Task: estimate the r²SCAN result for tetragonal KPaOS2 (space group P4/mmm).
Answer: volume 24.0 Å³ per atom

Q: What does r²SCAN give for hexagonal Au2NbVS4 (space group P-6m2)?
A: The volume is 18.1 Å³ per atom.

Q: What does r²SCAN give for cubic RbLi4Ag3Cl12 (space group Im-3)?
A: The volume is 21.6 Å³ per atom.

Q: What does r²SCAN give for monoclinic Hf2CuP (space group P2_1/m)?
A: The volume is 16.4 Å³ per atom.

Task: estimate the r²SCAN result for tetragonal ordered Zr0.5Ti0.5CuSi2 (space group P4mm).
Answer: volume 14.5 Å³ per atom

Q: What does r²SCAN give for orthorhombic palladium disulfide (space group Pnnm)?
A: The volume is 17.8 Å³ per atom.
In the lab, PdS2 (Pbca) shows a volume of 18.99 Å³/atom (diffraction).

Task: estimate the r2SCAN+rVV10 result for triclinic C17H11N3 (space group P-1).
Answer: volume 9.7 Å³ per atom

Task: estimate the r²SCAN result for Zr4GaC2Bi (space group P-6m2).
Answer: volume 17.9 Å³ per atom